DFT results

Compound & Case & Theory & Calculated widest gap near the Fermi level [eV] & Calculated gap between filled and empty levels [eV] & observed \\
\hline
pyrite-type MgO$_2$ & Pt$_\text{Mg}$, 25% Pt-doped & TPSS & 1.684 & 0.000 & MgO2 (Pa-3): optical gap 4.41 eV (nanostructure, UV-Vis absorption) \\